Calculated properties

Q: What does hybrid DFT (HSE06) give for monoclinic ordered In0.6Al0.4P0.2Sb0.8 (C2) (-3% (001) biaxial strain)?
A: The cell length a is 13.46 Å, the cell length b is 6.063 Å, the c-axis length is 9.911 Å, the theoretical density is 5.189 g/cm^3, the average nearest-neighbour interatomic distance is 2.557 Å and the shortest bond length from Sb to its first coordination sphere is 2.638 Å.

Task: estimate the DFT (r2SCAN) result for orthorhombic ordered Ge0.375Si0.625 (Fmm2).
Answer: cell length a 7.802 Å, cell length b 7.807 Å, c-axis length 11.04 Å, theoretical density 3.541 g/cm^3 and average nearest-neighbour interatomic distance 2.374 Å

Task: estimate the DFT (r2SCAN) result for orthorhombic ordered Cd0.25Zn0.75S0.75Se0.25 (Amm2).
Answer: cell length a 3.919 Å, cell length b 7.932 Å, c-axis length 11.19 Å, theoretical density 4.620 g/cm^3 and average nearest-neighbour interatomic distance 2.389 Å

Experimentally, C6H7FO3 (P1) has a = 5.172, b = 5.281, c = 6.082 Å (150 K, X-ray diffraction, on the paper's own axes).
Task: estimate the HSE06+D3 result for triclinic C6H7FO3 (P1) (at 4 gigapascals).
Answer: cell length a 4.876 Å, cell length b 4.941 Å, c-axis length 5.801 Å, theoretical density 2.014 g/cm^3, average nearest-neighbour interatomic distance 1.161 Å and shortest bond length from C to its first coordination sphere 1.081 Å

Q: What does hybrid DFT (HSE06) give for BiAs3Se6 (P21/m)?
A: The cell length a is 11.72 Å, the cell length b is 3.829 Å, the c-axis length is 12.60 Å, the theoretical density is 5.594 g/cm^3, the average nearest-neighbour interatomic distance is 2.514 Å and the conventional unit cell angle β is 107.7 deg.

Task: estimate the DFT (r2SCAN) result for trigonal MnBa3Sb2O6 (P-3m1) (at 3 gigapascals).
Answer: cell length a 5.796 Å, c-axis length 6.924 Å, theoretical density 6.647 g/cm^3, average nearest-neighbour interatomic distance 2.223 Å, shortest bond length from O to its first coordination sphere 2.026 Å and longest O–X distance (X = first-shell neighbor) 2.130 Å

Task: estimate the DFT (r2SCAN) result for orthorhombic ordered In0.8Al0.2As0.6Sb0.4 (Imm2).
Answer: cell length a 4.382 Å, cell length b 4.401 Å, c-axis length 30.96 Å, theoretical density 5.309 g/cm^3 and average nearest-neighbour interatomic distance 2.661 Å

Q: What does DFT (PBEsol) give for ScAu6Zn (C2/m) (P4/mmm order)?
A: The cell length a is 8.225 Å, the cell length b is 8.209 Å, the c-axis length is 4.016 Å, the theoretical density is 15.83 g/cm^3 and the average nearest-neighbour interatomic distance is 2.864 Å.

Task: estimate the DFT (PBEsol) result for monoclinic Ir2Fe (P2_1/m).
Answer: cell length a 3.698 Å, cell length b 3.779 Å, c-axis length 5.932 Å, theoretical density 18.56 g/cm^3, average nearest-neighbour interatomic distance 2.620 Å and conventional unit cell angle β 108.1 deg

In experiments on Al3Pt2 (P-3m1), a = 4.208, c = 5.172 Å (Ni2Al3 type). In experiments on Al3Pt2 (phase not stated), the density is 9.862 g/cm³ (phase stable below 1794 K, X-ray).
Q: What does DFT (r2SCAN) give for trigonal Al3Pt2 (P-3m1)?
A: The cell length a is 4.210 Å, the c-axis length is 5.186 Å, the theoretical density is 9.826 g/cm^3, the average nearest-neighbour interatomic distance is 2.511 Å, the shortest bond length from Pt to its first coordination sphere is 2.493 Å and the longest Pt–X distance (X = first-shell neighbor) is 2.981 Å.

Experimentally, unstrained TaO2 (tetragonal, P42/mnm) has a = 4.709, c = 3.065 Å and a density of 10 g/cm³ (298 K).
Task: estimate the DFT (r2SCAN) result for rutile tantalum(IV) oxide (P4_2/mnm) (-2.4% (110) biaxial strain).
Answer: cell length a 4.936 Å, c-axis length 2.784 Å, theoretical density 10.43 g/cm^3, average nearest-neighbour interatomic distance 1.977 Å, shortest bond length from O to its first coordination sphere 1.949 Å and longest O–X distance (X = first-shell neighbor) 2.077 Å

As measured, BeS (cubic, F-43m) has a density of 2.36 g/cm³ (298 K).
Task: estimate the HSE06+D3 result for BeS (P-3m1).
Answer: cell length a 3.443 Å, c-axis length 6.145 Å, theoretical density 2.162 g/cm^3 and average nearest-neighbour interatomic distance 2.076 Å

As measured, NpAl2 (Fd-3m) has a = 7.785 Å (X-ray diffraction) and a density of 8.189 g/cm³ (X-ray density).
Q: What does DFT (PBEsol) give for NpAl2 (Fd-3m)?
A: The cell length a is 7.642 Å, the theoretical density is 8.662 g/cm^3 and the average nearest-neighbour interatomic distance is 2.857 Å.

Q: What does r2SCAN+D3(BJ) give for hexagonal W3TaSe8 (P-6m2)?
A: The cell length a is 3.338 Å, the c-axis length is 26.01 Å, the theoretical density is 9.026 g/cm^3, the average nearest-neighbour interatomic distance is 2.545 Å, the shortest bond length from W to its first coordination sphere is 2.538 Å and the longest W–X distance (X = first-shell neighbor) is 2.538 Å.

Task: estimate the DFT (r2SCAN) result for tetragonal Lu2La2SiGeO (I4mm).
Answer: cell length a 4.479 Å, c-axis length 16.20 Å, theoretical density 7.609 g/cm^3 and average nearest-neighbour interatomic distance 2.633 Å

Q: What does r2SCAN+D3(BJ) give for V2ReS6 (Cm)?
A: The cell length a is 5.428 Å, the cell length b is 9.402 Å, the c-axis length is 6.208 Å, the theoretical density is 5.264 g/cm^3, the average nearest-neighbour interatomic distance is 2.337 Å and the conventional unit cell angle β is 106.9 deg.